Calculated properties

crystal	space group	system	expt.	theory	remark	result
C₃H₆N₈	No. 2	at a pressure of 0.5 GPa	-	r²SCAN+D3(BJ)	-	(V − V0)/V0 -2.168 %
Cr5Fe	Cmmm	-	-	DFT-PBEsol	-	cell volume per atom 11 Å^3/atom
V2Os	P-3m1	-	-	HSEsol	-	electronic DOS in a window of about ±0.2 eV centered on the Fermi energy 0.378 states/eV per atom; mean Fermi speed 6.892 10⁵ m/s
USb	No. 194	starting model isostructural with NiAs	USb (Fm-3m): volume 29.66 Å³/atom (diffraction)	MS0	-	cell volume per atom 28 Å^3/atom
UAsS	No. 129	-	-	MACE-MPA-0 (machine-learned potential)	-	shear modulus (VRH average) 64.46 GPa; aggregate Young's modulus Y (VRH) 157.6 GPa; elastic stiffness coefficient c11 186.3 GPa; elastic stiffness coefficient c12 91.83 GPa; elastic stiffness coefficient c13 37.42 GPa; elastic stiffness coefficient c33 160.6 GPa
Mo3NP	Cmcm	-	-	DFT-PBEsol	-	formation energy -0.4 eV atom⁻¹
BePb₃S₄	No. 121	-	-	PET-OMat-S (machine-learned potential)	-	formation energy -0.5 eV atom⁻¹
TiMnCo₄Pb₂	No. 129	-	-	PBEsol+DMFT	-	largest persistent d-electron local moment in the paramagnet 3.636 Bohr magnetons; largest unscreened (instantaneous) d-shell local moment 3.769 Bohr magnetons
MoSeTe	P-3m1	-	-	SevenNet-0 (machine-learned potential)	doubtful: it includes the strain energy of another functional's geometry	formation energy -0.5 eV atom⁻¹
RaSb₂O₆	No. 162	+3% equibiaxial strain in (0001)	-	DFT-PBEsol	-	calculated direct band gap 2.319 eV
Ag2AuAl	P4/mmm	-	-	HSE12s	-	electronic DOS in a window of about ±0.2 eV centered on the Fermi energy 0.267 states/eV per atom; mean Fermi speed 11.16 10⁵ m/s
Mo₃S₄Se₂	No. 8	at a pressure of 4 GPa	-	rev-vdW-DF2	doubtful	electron effective mass m* 0.56 m_e
Ag₆PNbS₈	No. 115	-	-	DFT-r2SCAN	-	cell volume per atom 30 Å^3/atom
Ge3ZnS4	R-3m	-	-	DFT-PBEsol	-	shear modulus (VRH average) 31.82 GPa; aggregate Young's modulus Y (VRH) 83.96 GPa; elastic stiffness coefficient c11 126.8 GPa; elastic stiffness coefficient c12 56.73 GPa; elastic stiffness coefficient c13 53.47 GPa; elastic stiffness coefficient c33 116.4 GPa
glaserite-type K₃ErV₂O₈	No. 164	-	-	r²SCAN+SOC	-	net magnetic moment μ 0.2 μB/atom
BeZn₄Te₅	No. 82	-	-	PET-MAD-S 1.6 (machine-learned potential)	-	elastic stiffness coefficient c44 35.82 GPa; Poisson's ratio from the Hill-averaged bulk and shear moduli 0.270; longitudinal wave velocity of the polycrystalline aggregate 3.912 km s⁻¹; S-wave velocity of the polycrystalline material 2.197 km s⁻¹; Debye temperature from elastic constants 241.8 K
Sn₃Ge₂Pb₇	No. 156	-	-	mTASK	-	electronic DOS in a window of about ±0.4 eV centered on the Fermi energy 0.178 states/eV per atom
MnSi	No. 198	at the lattice parameters of WSi	unstrained MnSi (B20, P213): ordered moment 0.4 μB (for Mn, approximate, helical ordered state)	WC	-	electronic DOS in a window of about ±0.2 eV centered on the Fermi energy 0.462 states/eV per atom; electron spin polarization in an energy window around EF -38.11 %; largest local spin magnetic moment μ_spin 2.198 Bohr magnetons
Ti₂W₅	No. 12	-	-	DFT-HSE06	-	formation energy 0.0 eV atom⁻¹
Ti₃SnO	No. 221	-	-	DFT-PBEsol	-	formation energy -1.3 eV atom⁻¹
Ir₃Cd₇	No. 229	-0.5% equibiaxial strain in (111)	-	DFT-r2SCAN	-	electronic DOS in a window of about ±0.4 eV centered on the Fermi energy 0.470 states/eV per atom; strain energy Es 0.420 meV/atom; direction-averaged in-plane stress σip (positive for tension) -0.434 GPa
LaMg5	F-43m	-	-	PET-OMAD-S (machine-learned potential)	-	incompressibility 33 GPa
Pb₃MgO	No. 221	-	-	DFT-HSE06	-	incompressibility 54 GPa
Sn₂Pb₃Si₃	No. 38	+1.5% biaxial strain in (001), no Poisson relaxation	-	DFT-PBEsol	doubtful: the k-mesh, or the interpolation on it, may be too coarse	electronic DOS in a window of about ±0.2 eV centered on the Fermi energy 0.161 states/eV per atom
C₁₀H₁₄O₄Pt	No. 2	-1% equibiaxial strain in (001)	-	r²SCAN0	-	calculated E_gap 4.5 eV
Sc2Si4O11	P-1	+1.6% uniaxial strain along [100], other dimensions held	-	evGW@r²SCAN	-	calculated direct band gap 8.301 eV
Lu3InO6	R-3	-	-	DFT-PBEsol	-	cell volume per atom 14 Å^3/atom
NbMoRuCo	No. 216	-	-	PET-OMat-S (machine-learned potential)	-	shear modulus (VRH average) 51.96 GPa; aggregate Young's modulus Y (VRH) 143.1 GPa; elastic stiffness coefficient c11 230.3 GPa; elastic stiffness coefficient c12 174.8 GPa; elastic stiffness coefficient c44 78.98 GPa; Poisson's ratio from the Hill-averaged bulk and shear moduli 0.377
Hf3Zr3PtSb2	P-62m	+1% biaxial strain in the (11-20) plane	-	DFT-PBEsol	-	cell volume per atom 21 Å^3/atom
Mo₂As₂P	No. 44	ordered, space group Imm2, 30% unlike pairs	-	DFT (LDA)	doubtful: it includes the strain energy of another functional's geometry	formation energy -0.3 eV atom⁻¹
CoPt5Zn4	P4/mmm	-	-	r²SCAN+rVV10	-	net magnetic moment μ 0.3 μB/atom
CsGeTaS₅	No. 2	-	-	DFT-r2SCAN	doubtful	electron effective mass m* 0.53 m_e